Calculated properties

Calculations on monoclinic Ta2Mo2CN3 in #12 with MACE-MPA-0 (machine-learned potential) (remark: doubtful: it relaxed to a cell whose proportions differ from the given one's by over 8%) yield a shear modulus (Hill average) of 112.1 GPa, a Young's modulus (Hill average) of 297.2 GPa, a Poisson's ratio (Hill average) of 0.326, a longitudinal speed of sound in a polycrystal of 6.083 km/s, a transverse speed of sound in a polycrystal of 3.089 km/s and an elastic Debye temperature of 467.1 K.
Calculations on trigonal Sn7Ge3Pb2 in #156 with MACE-MPA-0 (machine-learned potential) yield a shear modulus (Hill average) of 10.39 GPa, a Young's modulus (Hill average) of 28.29 GPa, an elastic constant C11 of 48.73 GPa, an elastic constant C12 of 27.20 GPa, an elastic constant C13 of 24.18 GPa and an elastic constant C33 of 58.52 GPa.
With PET-OMat-S (machine-learned potential), we obtain for antifluorite Mg2Sn in Fm-3m a shear modulus (Hill average) of 18.48 GPa, a Young's modulus (Hill average) of 47.64 GPa, an elastic constant C11 of 59.71 GPa, an elastic constant C12 of 26.61 GPa, an elastic constant C44 of 19.89 GPa and a Poisson's ratio (Hill average) of 0.289. When it is measured, the shear modulus is 34.2 GPa (single crystal, isotropic average of measured single-crystal elastic constants), the C11 is 82.4 GPa, the C12 is 20.8 GPa (sound velocities) and the C44 is 36.6 GPa (sound velocities).
Calculations on tetragonal CsRbOs4O12 in #119 with MACE-MPA-0 (machine-learned potential) (remark: doubtful) yield a shear modulus (Hill average) of 58.64 GPa, a Young's modulus (Hill average) of 150.7 GPa, an elastic constant C11 of 201.7 GPa, an elastic constant C12 of 61.03 GPa, an elastic constant C13 of 87.02 GPa and an elastic constant C33 of 176.3 GPa.
Calculations on tetragonal TiNbRu4Al2 in #123 with PET-OMAD-S (machine-learned potential) yield a shear modulus (Hill average) of 111.8 GPa, a Young's modulus (Hill average) of 285.8 GPa, an elastic constant C11 of 362.1 GPa, an elastic constant C12 of 149.0 GPa, an elastic constant C13 of 133.0 GPa and an elastic constant C33 of 380.0 GPa.
Calculations on wurtzite SiGe in P63mc with Tersoff (force field) yield a shear modulus (Hill average) of 56.95 GPa, a Young's modulus (Hill average) of 140.1 GPa, an energy relative to the P-3m1 structure of 1.15 meV/atom, a Poisson's ratio (Hill average) of 0.230, a Vickers hardness (empirical estimate) of 8.599 GPa and a longitudinal speed of sound in a polycrystal of 6.425 km/s.
With PET-MAD-S 1.6 (machine-learned potential), we obtain for K4ZnAs2 in R-3m a shear modulus (Hill average) of 9.17 GPa, a Young's modulus (Hill average) of 23.42 GPa, an elastic constant C11 of 32.67 GPa, an elastic constant C12 of 10.61 GPa, an elastic constant C13 of 7.19 GPa and an elastic constant C33 of 42.52 GPa.
Calculations on rhombohedral Ti2Zr2MoC5 in #160 with MACE-MPA-0 (machine-learned potential) yield a shear modulus (Hill average) of 164.3 GPa, a Young's modulus (Hill average) of 406.2 GPa, an elastic constant C11 of 454.8 GPa, an elastic constant C12 of 138.6 GPa, an elastic constant C13 of 164.2 GPa and an elastic constant C33 of 464.6 GPa.
With PET-OMat-S (machine-learned potential), we obtain for GaP in F-43m (on the lattice of GaAs) a shear modulus (Hill average) of 41.45 GPa, a Young's modulus (Hill average) of 90.75 GPa, an elastic constant C11 of 81.48 GPa, an elastic constant C12 of 15.23 GPa, an elastic constant C44 of 48.16 GPa and a Poisson's ratio (Hill average) of 0.095. Experiment gives unstrained GaP (F-43m) a shear modulus of 56.5 GPa, a Young's modulus of 140 GPa, a C11 of 141.2 GPa (single crystal, 300 K), a C12 of 62.53 GPa (single crystal, 300 K), a C44 of 70.33 GPa (single crystal, 300 K) and a Poisson's ratio of 0.31 (single crystal).
With SevenNet-l3i5 (machine-learned potential), we obtain for tetragonal Zr4CrN5 in #87 a shear modulus (Hill average) of 92.18 GPa, a Young's modulus (Hill average) of 241.5 GPa, an elastic constant C11 of 329.4 GPa, an elastic constant C12 of 152.2 GPa, an elastic constant C13 of 128.7 GPa and an elastic constant C33 of 435.2 GPa.
With PBEsol, we obtain for cubic KCdF3 in Pm-3m a shear modulus (Hill average) of 22.14 GPa, a Young's modulus (Hill average) of 59.41 GPa, an elastic constant C11 of 120.1 GPa, an elastic constant C12 of 33.53 GPa, an elastic constant C44 of 13.64 GPa and a Poisson's ratio (Hill average) of 0.341.
With MACE-MPA-0 (machine-learned potential), we obtain for monoclinic In6N5P in #8 a shear modulus (Hill average) of 37.94 GPa and a Young's modulus (Hill average) of 100.8 GPa.
With revPBE, we obtain for cubic zinc(II) oxide in #216 a shear modulus (Hill average) of 40.28 GPa, a Young's modulus (Hill average) of 108.9 GPa, an elastic constant C11 of 149.5 GPa, an elastic constant C12 of 109.0 GPa and an elastic constant C44 of 63.70 GPa. Experiment gives ZnO (P63mc) a Young's modulus of 125 GPa (polycrystal, 298 K). Experiment gives ZnO (hexagonal, P63mc) a shear modulus of 45 GPa (polycrystal, 293 K).
Calculations on Cd2SeTe in P3m1 with SevenNet-l3i5 (machine-learned potential) yield a shear modulus (Hill average) of 11.97 GPa, a Young's modulus (Hill average) of 32.42 GPa, an elastic constant C11 of 53.56 GPa, an elastic constant C12 of 32.05 GPa, an elastic constant C13 of 24.80 GPa and an elastic constant C33 of 62.70 GPa.
With EAM (force field), we obtain for orthorhombic TaCoAl in #65 (remark: doubtful: it relaxed to a cell whose proportions differ from the given one's by over 8%) a shear modulus (Hill average) of 44.96 GPa, a Young's modulus (Hill average) of 122.7 GPa, a Poisson's ratio (Hill average) of 0.365, a longitudinal speed of sound in a polycrystal of 4.597 km/s, a transverse speed of sound in a polycrystal of 2.122 km/s and an elastic Debye temperature of 289.9 K.
With PET-OMAD-S (machine-learned potential), we obtain for hexagonal Pb3Si3N8 in #174 a shear modulus (Hill average) of 62.44 GPa, a Young's modulus (Hill average) of 158.2 GPa, an elastic constant C11 of 198.5 GPa, an elastic constant C12 of 83.40 GPa, an elastic constant C13 of 42.52 GPa and an elastic constant C33 of 288.5 GPa.
With SevenNet-0 (machine-learned potential), we obtain for orthorhombic Nb2SeC in #44 (remark: doubtful: it relaxed to a cell whose proportions differ from the given one's by over 8%) a shear modulus (Hill average) of 57.80 GPa, a Young's modulus (Hill average) of 155.9 GPa, a Poisson's ratio (Hill average) of 0.348, a longitudinal speed of sound in a polycrystal of 5.723 km/s, a transverse speed of sound in a polycrystal of 2.761 km/s and an elastic Debye temperature of 373.4 K.
Calculations on rhombohedral Zr3TaC4 in #166 with PET-OMat-S (machine-learned potential) yield a shear modulus (Hill average) of 172.9 GPa, a Young's modulus (Hill average) of 417.7 GPa, an elastic constant C11 of 462.1 GPa, an elastic constant C12 of 119.3 GPa, an elastic constant C13 of 134.4 GPa and an elastic constant C33 of 445.3 GPa.
Calculations on rhombohedral BiSbSeTe2 in #160 with optB88-vdW yield a shear modulus (Hill average) of 18.31 GPa, a Young's modulus (Hill average) of 45.71 GPa, an elastic constant C11 of 71.40 GPa, an elastic constant C12 of 18.29 GPa and an elastic constant C13 of 19.33 GPa.
With PET-OMat-S (machine-learned potential), we obtain for rhombohedral Al2AsSb in #160 a shear modulus (Hill average) of 32.46 GPa, a Young's modulus (Hill average) of 81.82 GPa, an elastic constant C11 of 104.7 GPa, an elastic constant C12 of 34.60 GPa, an elastic constant C13 of 29.56 GPa and an elastic constant C33 of 115.1 GPa.
With PET-OMat-S (machine-learned potential), we obtain for trigonal TaW3N4 in #164 a shear modulus (Hill average) of 205.7 GPa, a Young's modulus (Hill average) of 516.9 GPa, an elastic constant C11 of 627.6 GPa, an elastic constant C12 of 272.0 GPa, an elastic constant C13 of 170.5 GPa and an elastic constant C33 of 698.5 GPa.
With PET-OMat-S (machine-learned potential), we obtain for CaMn2Se3 in P-3m1 (remark: not the ground state) a shear modulus (Hill average) of 30.42 GPa, a Young's modulus (Hill average) of 77.89 GPa, an elastic constant C11 of 99.72 GPa, an elastic constant C12 of 41.54 GPa, an elastic constant C13 of 37.36 GPa and an elastic constant C33 of 100.2 GPa.
With MACE-MPA-0 (machine-learned potential), we obtain for CoAl in Pm-3m (on the lattice of RhAl) a shear modulus (Hill average) of 66.16 GPa, a Young's modulus (Hill average) of 153.2 GPa, an elastic constant C11 of 141.2 GPa, an elastic constant C12 of 41.28 GPa, an elastic constant C44 of 79.87 GPa and a Poisson's ratio (Hill average) of 0.158. In experiments on unstrained CoAl (B2, Pm-3m), the Young's modulus is 294 GPa.
With MACE-MPA-0 (machine-learned potential), we obtain for tetragonal Ba3CaSb2O in #123 a shear modulus (Hill average) of 6.58 GPa, a Young's modulus (Hill average) of 18.26 GPa, an elastic constant C11 of 33.17 GPa, an elastic constant C12 of 18.48 GPa, an elastic constant C13 of 13.44 GPa and an elastic constant C33 of 105.4 GPa.